1. tetragonal Ag2CdSiS4 [I-42m]: DFT (r2SCAN) volume 22.3 Å³/atom
2. ZnMoO4 [P2/c]: DFT (r2SCAN) volume 10.9 Å³/atom; vs measured: ZnMoO4 (P-1): volume = 14.27 Å³/atom (diffraction)